Simulation summary

Task: estimate the vdW-DF-C09 result for BaAgAuF6 (space group C2) (+2.25% shear strain between [001] and [010]).
Answer: energy relative to the unstrained cell -0.050 meV/atom and shear stress -0.039 GPa

Task: estimate the r²SCAN+SOC result for tetragonal BSi$_2$As (space group I$\bar{4}$2d, No. 122).
Answer: volume 16 Å³/atom

Task: estimate the PBEsol result for rhombohedral ordered CdS$_{0.2}$Te$_{0.8}$ (space group R3m, No. 160) (+1.6% [1$\bar{1}$00] uniaxial strain, lateral dimensions fixed).
Answer: energy relative to the unstrained cell 1.672 meV/atom and uniaxial stress, positive in tension 1.032 GPa

Task: estimate the r²SCAN+SOC result for Ca3Hf3Sb2P4 (space group P-1) (remark: doubtful: it includes the strain energy of another functional's geometry).
Answer: energy of formation -1.2 eV/atom

Q: What does MACE-MPA-0 (machine-learned potential) give for BaCo2F6 (space group P-31m) (+2.4% uniaxial strain along [11-20])?
A: The energy relative to the unstrained cell is 1.371 meV/atom and the uniaxial stress, positive in tension is 1.113 GPa.

Q: What does PBEsol give for trigonal Sn$_2$Zn$_2$CaBa (space group P$\bar{3}$m1, No. 164)?
A: The lowest optical phonon at the zone centre (negative if imaginary) is 21.52 cm⁻¹, the resistivity from phonons at 300 K (in the basal plane) is 43.59 μΩ cm, the resistivity from phonons at 300 K (along c) is 99.40 μΩ cm, the electron-phonon coupling constant λ is 0.430 and the electrons' mean free path at 300 K is 8.399 nm.

Q: What does PBEsol give for wurtzite beryllium oxide?
A: The transverse speed of sound in a polycrystal is 7.149 km/s and the elastic Debye temperature is 1237 K.
Experimentally, it has a transverse speed of sound of 7.279 km/s (wurtzite, 298 K, Hill average of single-crystal elastic constants, ultrasonic pulse) and a Debye temperature of 1173 K.

Task: estimate the HSE06 result for tetragonal Au$_2$SrO$_2$ (space group I4$_1$/amd, No. 141).
Answer: lowest optical phonon at the zone centre (negative if imaginary) -118.1 cm⁻¹

Task: estimate the HSE06 result for V5Mo3 (space group P4/mmm).
Answer: calculated band gap 0.0 eV

Task: estimate the r2SCAN result for tetragonal HfGe$_5$N$_8$ (space group I$\bar{4}$, No. 82).
Answer: static permittivity 14

Q: What does LDA give for trigonal InAl$_2$AsBi$_2$ (space group P3m1, No. 156)?
A: The density of states within about 0.2 eV of the Fermi level is 0.075 states/eV per atom, the shear modulus (Hill average) is 23.26 GPa, the Young's modulus (Hill average) is 60.32 GPa, the elastic constant C11 is 81.89 GPa, the elastic constant C12 is 35.55 GPa and the elastic constant C13 is 28.84 GPa.

Task: estimate the r2SCAN result for tetragonal In$_3$AlZn$_2$Sc$_6$ (space group I4mm, No. 107).
Answer: calculated band gap 0.0 eV

Task: estimate the PBEsol+DMFT result for tetragonal VBa$_2$O$_4$ (space group I4/mmm, No. 139) (under biaxial strain of +3% in the (100) plane).
Answer: largest lasting moment of a d shell in the paramagnet 0.957 μB and largest instantaneous moment of a d shell 1.563 μB

Task: estimate the r2SCAN result for hexagonal Cu$_4$AuZr (space group P6/mmm, No. 191).
Answer: density 10.34 g/cm³, mean distance to the nearest neighbour 2.552 Å, lattice constant a 4.199 Å, lattice constant c 5.707 Å and mean distance from the Cu site to its 3 nearest neighbours 2.424 Å

Q: What does r²SCAN+rVV10 give for CsCl-type cobalt monosilicide (space group Pm$\bar{3}$m, No. 221) ([001]–[110] shear strain: +4.5%)?
A: The density of states within about 0.2 eV of the Fermi level is 0.539 states/eV per atom, the mean Fermi velocity is 2.453 10⁵ m/s, the spin polarisation near the Fermi level is -67.52 %, the largest spin moment on one atom is 0.943 μB, the energy relative to the unstrained cell is 6.841 meV/atom and the shear stress is 4.759 GPa.

Task: estimate the SevenNet-l3i5+D3(BJ) (machine-learned potential) result for orthorhombic ZnBeBr$_4$ (space group I222, No. 23).
Answer: bulk modulus 12 GPa

Task: estimate the PBEsol result for triclinic OsSi$_4$P$_4$ (space group P1, No. 1) (uniaxially strained by -3% along [010]).
Answer: static permittivity 19

Q: What does r2SCAN give for Ca4TaNbP6 (space group C2)?
A: The mean distance from the P site to its first shell of neighbours is 2.685 Å.

Q: What does PET-OMAD-S (machine-learned potential) give for trigonal Ge$_2$SnS$_2$Te (space group P3m1, No. 156)?
A: The volume is 23 Å³/atom.

Q: What does PBEsol give for Hg2Cd4SeTe5 (space group P3m1)?
A: The energy of formation is -0.3 eV/atom.

Task: estimate the PBEsol result for rhombohedral IrNd$_6$O$_{12}$ (space group R$\bar{3}$, No. 148) (remark: doubtful).
Answer: net moment 0.8 μB/atom

Q: What does LDA give for HfSn2O6 (space group P-31m) (+2.4% uniaxial strain along [0001], other dimensions held)?
A: The energy relative to the unstrained cell is 4.734 meV/atom and the uniaxial stress, positive in tension is 5.239 GPa.

Task: estimate the r2SCAN result for In3GaP3Sb (space group R3m) (-3% uniaxial strain along [1-100]).
Answer: lowest optical phonon at the zone centre (negative if imaginary) 38.85 cm⁻¹

Q: What does PBEsol give for monoclinic AlB$_5$Sb$_5$As (space group Pm, No. 6)?
A: The energy of formation is 0.3 eV/atom.

Task: estimate the GAM result for cubic TaAlCa$_2$O$_6$ (space group Fm$\bar{3}$m, No. 225).
Answer: elastic constant C44 105.5 GPa, Poisson's ratio (Hill average) 0.264, longitudinal speed of sound in a polycrystal 7.429 km/s, transverse speed of sound in a polycrystal 4.208 km/s and elastic Debye temperature 615.1 K

Task: estimate the LDA result for tetragonal SrBa$_2$SiO$_5$ (space group I4/mcm, No. 140).
Answer: calculated band gap 3.3 eV

Q: What does MS1 give for cubic ordered Mg$_{0.75}$Zn$_{0.25}$Te (space group P$\bar{4}$3m, No. 215) (under biaxial strain of +3% in the (111) plane)?
A: The volume is 34 Å³/atom.

Q: What does HSE06 give for tetragonal MgLiNaTe$_2$ (space group I$\bar{4}$m2, No. 119)?
A: The calculated band gap is 2.4 eV.

Q: What does r2SCAN give for SnSi4 (space group R-3m) (on the lattice of GeSi4)?
A: The density of states within about 0.2 eV of the Fermi level is 0.055 states/eV per atom.

Q: What does PBEsol give for cubic lithium (space group Im$\bar{3}$m, No. 229) (uniaxially strained by -2.4% along [001])?
A: The volume is 20 Å³/atom.
Measurements on unstrained Li (Im-3m) find a volume of 21.05 Å³/atom (20 K, diffraction).

Q: What does LDA give for tetragonal AlCuRu$_2$ (space group P4/mmm, No. 123)?
A: The lowest optical phonon at the zone centre (negative if imaginary) is 41.26 cm⁻¹.

Task: estimate the WC result for ScNaS2 (space group R-3m).
Answer: calculated smallest direct gap 2.379 eV